Computed values

* ordered CdS0.5Se0.25Te0.25 in I-4, no. 82: SevenNet-0 (machine-learned potential) isotropic shear modulus μ (Hill approximation) 11.83 GPa, Hill Young's modulus EH 32.45 GPa, second-order elastic constant C11 52.86 GPa, second-order elastic constant C12 37.59 GPa, second-order elastic constant C13 37.23 GPa, second-order elastic constant C33 47.90 GPa
* Al2CoNi3 in Cm, no. 8: PET-OMat-S (machine-learned potential) isotropic shear modulus μ (Hill approximation) 70.24 GPa, Hill Young's modulus EH 184.0 GPa, νH 0.310, polycrystalline longitudinal sound velocity 6.099 km/s, shear sound speed (polycrystalline) 3.201 km/s, Debye temperature from elastic constants 469.9 K
* LaAlSe2 in Pm: DFT-PBEsol isotropic shear modulus μ (Hill approximation) 40.67 GPa, Hill Young's modulus EH 101.1 GPa, largest normal-mode wavenumber at the simulation cell's Brillouin-zone center 319.4 cm⁻¹, νH 0.243, polycrystalline longitudinal sound velocity 4.607 km/s, shear sound speed (polycrystalline) 2.685 km/s
* Gd3InO in Pm-3m, no. 221: MACE-MPA-0 (machine-learned potential) isotropic shear modulus μ (Hill approximation) 45.29 GPa, Hill Young's modulus EH 115.7 GPa, second-order elastic constant C11 144.8 GPa, second-order elastic constant C12 57.84 GPa, second-order elastic constant C44 46.54 GPa, largest normal-mode wavenumber at the simulation cell's Brillouin-zone center 315.6 cm⁻¹
* AsCsZn in P63/mmc, no. 194: PET-OMAD-S (machine-learned potential) isotropic shear modulus μ (Hill approximation) 22.88 GPa, Hill Young's modulus EH 55.52 GPa, second-order elastic constant C11 85.62 GPa, second-order elastic constant C12 25.34 GPa, second-order elastic constant C13 9.15 GPa, second-order elastic constant C33 48.59 GPa
* Ir2Rh2Y3Zr in P4mm, no. 99, 2/2 SL: PET-OMAD-S (machine-learned potential) isotropic shear modulus μ (Hill approximation) 38.24 GPa, Hill Young's modulus EH 104.6 GPa, largest normal-mode wavenumber at the simulation cell's Brillouin-zone center 222.3 cm⁻¹, νH 0.367, polycrystalline longitudinal sound velocity 4.179 km/s, shear sound speed (polycrystalline) 1.915 km/s
* Ti3Pb in Pm-3n: MACE-MPA-0 (machine-learned potential) isotropic shear modulus μ (Hill approximation) 38.28 GPa, Hill Young's modulus EH 102.5 GPa, second-order elastic constant C11 177.2 GPa, second-order elastic constant C12 70.51 GPa, second-order elastic constant C44 30.57 GPa, largest normal-mode wavenumber at the simulation cell's Brillouin-zone center 299.1 cm⁻¹
* LuScSe2 in P-6m2, no. 187, 2/2 SL: PET-MAD-S 1.6 (machine-learned potential) isotropic shear modulus μ (Hill approximation) 47.81 GPa, Hill Young's modulus EH 121.3 GPa, largest normal-mode wavenumber at the simulation cell's Brillouin-zone center 241.7 cm⁻¹, νH 0.268, polycrystalline longitudinal sound velocity 4.535 km/s, shear sound speed (polycrystalline) 2.552 km/s
* Mn4FeCoGe2 in P-4m2, 1 + 1 superlattice: MACE-MPA-0 (machine-learned potential) isotropic shear modulus μ (Hill approximation) 78.91 GPa, Hill Young's modulus EH 198.8 GPa, νH 0.260, polycrystalline longitudinal sound velocity 5.383 km/s, shear sound speed (polycrystalline) 3.067 km/s, Debye temperature from elastic constants 444.9 K
* RbScSeS in Pc, 2 + 2 superlattice: PET-OMAD-S (machine-learned potential) isotropic shear modulus μ (Hill approximation) 26.42 GPa, Hill Young's modulus EH 66.16 GPa, νH 0.252, polycrystalline longitudinal sound velocity 4.470 km/s, shear sound speed (polycrystalline) 2.573 km/s, Debye temperature from elastic constants 290.5 K
* CoMnPbZr in F-43m, no. 216: PET-OMat-S (machine-learned potential) (remark: not the ground state) isotropic shear modulus μ (Hill approximation) 62.91 GPa, Hill Young's modulus EH 165.9 GPa, second-order elastic constant C11 235.3 GPa, second-order elastic constant C12 111.4 GPa, second-order elastic constant C44 63.58 GPa, largest normal-mode wavenumber at the simulation cell's Brillouin-zone center 205.4 cm⁻¹
* Fe2GePdPtSi in P4mm, no. 99, 1/1 SL: PET-OMat-S (machine-learned potential) isotropic shear modulus μ (Hill approximation) 34.62 GPa, Hill Young's modulus EH 97.17 GPa, second-order elastic constant C11 203.2 GPa, second-order elastic constant C12 165.6 GPa, second-order elastic constant C13 127.8 GPa, second-order elastic constant C33 258.2 GPa
* BaKSb in P63/mmc, no. 194: PET-OMAD-S+D3(BJ) (machine-learned potential) isotropic shear modulus μ (Hill approximation) 16.26 GPa, Hill Young's modulus EH 40.76 GPa, second-order elastic constant C11 50.24 GPa, second-order elastic constant C12 28.47 GPa, second-order elastic constant C13 7.94 GPa, second-order elastic constant C33 59.20 GPa
* zinc-blende mercury selenide in F-43m, no. 216: CHGNet 0.3.0 (machine-learned potential) isotropic shear modulus μ (Hill approximation) 2.14 GPa, Hill Young's modulus EH 6.31 GPa, second-order elastic constant C11 45.95 GPa, second-order elastic constant C12 44.30 GPa, second-order elastic constant C44 3.96 GPa, νH 0.476; vs lab value: shear modulus 14.8 GPa (isotropic average of measured elastic constants), C11 62.2 GPa (ultrasonic wave velocities), C12 46.4 GPa (ultrasonic), C44 22.7 GPa (ultrasonic wave velocities), Poisson's ratio 0.361 (isotropic average of measured elastic constants)
* CrFeIr2 in Pmm2, 1 + 1 superlattice: SevenNet-0 (machine-learned potential) isotropic shear modulus μ (Hill approximation) 63.82 GPa, Hill Young's modulus EH 179.0 GPa, largest normal-mode wavenumber at the simulation cell's Brillouin-zone center 231.4 cm⁻¹, νH 0.402, polycrystalline longitudinal sound velocity 4.989 km/s, shear sound speed (polycrystalline) 2.017 km/s
* AlAuZn in P4/mmm, no. 123, 2/2 SL: SevenNet-0 (machine-learned potential) isotropic shear modulus μ (Hill approximation) 7.44 GPa, Hill Young's modulus EH 21.66 GPa, νH 0.455, polycrystalline longitudinal sound velocity 3.249 km/s, shear sound speed (polycrystalline) 0.934 km/s, Debye temperature from elastic constants 119.3 K
* Cu2AlGaO4 in P2/m, 1 + 1 superlattice: SevenNet-l3i5 (machine-learned potential) isotropic shear modulus μ (Hill approximation) 62.21 GPa, Hill Young's modulus EH 165.0 GPa, νH 0.326, polycrystalline longitudinal sound velocity 6.590 km/s, shear sound speed (polycrystalline) 3.348 km/s, Debye temperature from elastic constants 506.0 K
* CoFe3Pd2 in P2/m, no. 10: PET-OMat-S (machine-learned potential) isotropic shear modulus μ (Hill approximation) 65.42 GPa, Hill Young's modulus EH 172.8 GPa, νH 0.321, polycrystalline longitudinal sound velocity 5.164 km/s, shear sound speed (polycrystalline) 2.654 km/s, Debye temperature from elastic constants 375.5 K
* InNiTi in P63/mmc, no. 194: MACE-MPA-0 (machine-learned potential) isotropic shear modulus μ (Hill approximation) 40.04 GPa, Hill Young's modulus EH 108.6 GPa, second-order elastic constant C11 220.3 GPa, second-order elastic constant C12 149.6 GPa, second-order elastic constant C13 68.60 GPa, second-order elastic constant C33 164.9 GPa
* CuCo2Sn in P4/mmm: SevenNet-l3i5 (machine-learned potential) isotropic shear modulus μ (Hill approximation) 57.61 GPa, Hill Young's modulus EH 153.7 GPa, second-order elastic constant C11 221.0 GPa, second-order elastic constant C12 130.8 GPa, second-order elastic constant C13 131.0 GPa, second-order elastic constant C33 176.0 GPa
* BaCrNiAs2 in I-4m2: SevenNet-0 (machine-learned potential) (remark: doubtful: it relaxed to a cell whose proportions differ from the given one's by over 8%) isotropic shear modulus μ (Hill approximation) 20.90 GPa, Hill Young's modulus EH 56.26 GPa, second-order elastic constant C11 101.9 GPa, second-order elastic constant C12 45.87 GPa, second-order elastic constant C13 49.31 GPa, second-order elastic constant C33 67.11 GPa
* CdSiTi2 in R-3m, no. 166: PET-OMAD-S (machine-learned potential) isotropic shear modulus μ (Hill approximation) 19.42 GPa, Hill Young's modulus EH 53.94 GPa, second-order elastic constant C11 103.7 GPa, second-order elastic constant C12 53.50 GPa, second-order elastic constant C13 77.33 GPa, second-order elastic constant C33 121.3 GPa
* ordered Cd0.5Hg0.5Ru2P in C2/m, no. 12, 2/2 SL: PET-OMat-S (machine-learned potential) isotropic shear modulus μ (Hill approximation) 41.86 GPa, Hill Young's modulus EH 114.0 GPa, νH 0.362, polycrystalline longitudinal sound velocity 4.335 km/s, shear sound speed (polycrystalline) 2.017 km/s, Debye temperature from elastic constants 269.9 K
* CoCr3NbTa in P2/m, no. 10, 1/1 SL: MACE-MPA-0 (machine-learned potential) isotropic shear modulus μ (Hill approximation) 75.96 GPa, Hill Young's modulus EH 202.0 GPa, νH 0.330, polycrystalline longitudinal sound velocity 5.491 km/s, shear sound speed (polycrystalline) 2.768 km/s, Debye temperature from elastic constants 386.7 K